[PBEsol] orthorhombic sodium metatantalate (Pnma): theoretical min. direct gap = 2.535 eV; vs experimental value: band gap 4.0 eV (orthorhombic perovskite)
[PBE] TaNb4N5 (Cm), -1% uniaxial strain along [001]: density of electronic states g(E) within roughly 0.2 eV on either side of the Fermi level = 0.101 states/eV per atom
[PBEsol] ordered Mg0.625Cd0.375S (P222): ρ_calc = 3.182 g cm⁻³, mean nearest-neighbour distance = 2.459 angstrom, lattice constant a = 5.695 angstrom, lattice parameter b = 5.726 angstrom, length of lattice vector c = 11.45 angstrom
[revPBE] berlinite aluminum orthophosphate, shear strain of +4.5% between the [0001] and [11-20] directions: theoretical min. direct gap = 5.812 eV
[HSE06@PBE] ZrS2 (P-3m1): theoretical min. direct gap = 2.569 eV
[HSEsol] platinum(IV) selenide (PtSe2), nanosheet, in-plane uniaxial ε = -0.5%, ⊥ shortest lattice translation: conduction band minimum below the vacuum level = 4.29 eV
[PBEsol] RbBSe3 (P21/c), +1.6% biaxial strain in the (100) plane: mean atomic volume = 26.9 Å3/atom; vs experimental value: unstrained RbBSe3 (P21/c): volume 26.77 Å³/atom (diffraction)
[PBEsol] H6MgTl2Zn (Fm-3m), (110)-plane biaxial strain: +0.8%: theoretical min. direct gap = 0.730 eV
[MACE-MPA-0+D3(BJ) (machine-learned potential)] S3SeSnZr (P3m1), (0001)-plane biaxial strain: -1.2%: mean atomic volume = 22.6 Å3/atom
[PBE] GaIn2O6Sc (R-3), ordered, space group R-3, 0% unlike pairs: theoretical energy band gap = 2.10 eV
[PBE+D3(BJ)] AlB3P4 (Imm2): mean atomic volume = 16.8 Å3/atom
[r2SCAN+D3(BJ)] Pt3Se8Ti (C2/m): mean atomic volume = 21.6 Å3/atom
[PET-OMat-S (machine-learned potential)] Ba2LiNaP2 (P-62m) (remark: without LO-TO splitting): ω_max(Γ) = 316 cm-1
[PBE] HfN (P63/mmc), +2.4% uniaxial strain along [0001], other dimensions held: density of electronic states g(E) within roughly 0.2 eV on either side of the Fermi level = 0.288 states/eV per atom, E(ε) − E(0) = 10.95 meV/atom, stress along the uniaxial loading direction (positive for tension) = 12.30 GPa
[rev-vdW-DF2] germanium carbide (GeC) (P63/mmc), relaxed from the NiAs structure type: density of electronic states g(E) within roughly 0.2 eV on either side of the Fermi level = 0.285 states/eV per atom, avg. Fermi velocity v_F = 6.878 10⁵ m/s, relative energy vs. the P63/mmc polymorph = 458.0 meV/atom
[mBJ] GeSi2 (Cm), at 6 GPa: theoretical energy band gap = 0.97 eV